Computed values

formula; symmetry; functional; result; experiment
potassium hexafluoroyttrate; P21/c; r²SCAN0; ω_max(Γ) with LO-TO splitting 480 cm-1; -
LaIr2; Fd-3m; revPBE+D3; average volume per atom 18 Å³/atom; volume 18.92 Å³/atom (diffraction)
AgCd2GaS4; Pmn21; BEEF-vdW; average volume per atom 25 Å³/atom; volume 23.30 Å³/atom (293 K, diffraction)
vulcanite cupric telluride; Pmmn; PBE+D3; "a 3.150 Å; b lattice parameter 3.979 Å; c 6.802 Å"; a = 3.154, b = 4.093, c = 6.962 Å (vulcanite, orthorhombic Pmmn, on the paper's own axes)
RbCuZrS3; Cmcm; revTPSS; average volume per atom 23 Å³/atom; -
LuNiC2; Amm2; LDA; "a 3.374 Å; b lattice parameter 4.420 Å; c 5.823 Å"; a = 3.451, b = 4.479, c = 5.986 Å (single crystal, 298 K, single-crystal XRD, on the paper's own axes)
monoclinic dilithium carbonate; -; PBEsol; total (electronic + ionic) dielectric constant 6; static permittivity 4.9 (291 K, at 200 kHz)
caesium antimony bromide; P-3m1; optB86b-vdW; "a 7.837 Å; c 9.689 Å"; a = 7.902, c = 9.712 Å (layered vacancy-ordered perovskite, 300 K, powder XRD)
beryllium aluminium oxide; Pnma; HSE06; formation energy -3.1 eV atom⁻¹; formation enthalpy -2301.2 kJ/mol (orthorhombic, 298 K)
gallium monophosphide; -; LAK; a 5.516 Å; a = 5.45 Å (300 K)
ThSi; Pnma; optB88-vdW; average volume per atom 25 Å³/atom; volume 24.08 Å³/atom (diffraction)
BaNd2ZnO5; I4/mcm; revPBE; optical permittivity ε_opt 4.77; -
alpha-calcium silicon nitride; -; optB86b-vdW; calculated smallest valence-to-conduction band separation at the same k-point 3.56 eV; optical gap 4.5 eV (at an unstated temperature, by diffuse reflectance)
iridarsenite (iridium diarsenide); -; BEEF-vdW; "a 6.163 Å; b lattice parameter 6.177 Å; c 6.269 Å; lattice parameter β 112.95 deg"; a = 6.055, b = 6.072, c = 6.159 Å (powder, on the paper's own axes)
dipotassium tetraborate; P-1; revPBE; average volume per atom 13 Å³/atom; volume 11.92 Å³/atom (diffraction)
spinel cadmium thioindate; -; AM05; average volume per atom 23 Å³/atom; volume 22.48 Å³/atom (diffraction)